DFT results

Experiment gives In0.25Ga0.75N (alloy, wurtzite, P63mc) a band gap of 2.71 eV (film, spectroscopic ellipsometry). According to r²SCAN+D3(BJ), InGa3N4 (P-4m2) has a theoretical width of the largest electronic gap close to EF of 1.285 eV and a theoretical HOMO-LUMO gap of 1.285 eV.
At the r²SCAN+SOC level, Sr8RhAu2 (C2/m) shows an E_f of -0.40 eV atom⁻¹.
According to r²SCAN+rVV10, Rh2CuGe (Fm-3m) has a mean density of states in a window of roughly ±0.4 eV centred on EF of 0.400 states/eV per atom.
According to PBEsol, antiperovskite Sm3AlC has a unit-cell edge length a of 4.939 Å.
According to HSEsol, the (100) surface of Ga5N2P3 (Imm2) (3.6 Å film) has a valence band maximum below the vacuum level of 6.32 eV.
According to PBEsol, Ba2MgF6 (P-3m1) has a theoretical width of the largest electronic gap close to EF of 7.439 eV and a theoretical HOMO-LUMO gap of 7.439 eV.
According to SevenNet-0 (machine-learned potential), the neutral point defect V_Hf in Ti2Al2Hf2C5 (R-3m) (relative to the pure elements, supercell of 33 atoms) has a formation energy E_f of 6.02 eV.
At the PBEsol level, Fe18ReGe17 (P-62m) shows a mean density of states in a window of roughly ±0.4 eV centred on EF of 0.864 states/eV per atom, a spin polarization near the Fermi level of -45.44 % and a largest atomic spin magnetic moment of 1.448 μ_B.
At the HSE06 level, a (100)-oriented film of ZrMnPt2 (t ≈ 8 Å, outermost Mn atoms replaced with Fe) shows a theoretical VBM–CBM gap of 0.00 eV.
At the MVS level, PdAu4In(100) surface (C2/m) (film thickness 17.4 Å) shows a vacuum work function of 4.62 eV.
At the r2SCAN level, the point defect P_Se (site 1 of 2) in cadmium(II) selenide (Pmmn) (1 in every 12 substituted) shows a substitution energy of 2.21 eV.
At the HSE06 level, Ba2La2NiTe2O12 (R-3) shows a theoretical width of the largest electronic gap close to EF of 4.574 eV, a theoretical HOMO-LUMO gap of 4.574 eV and a largest atomic spin magnetic moment of 1.758 μ_B.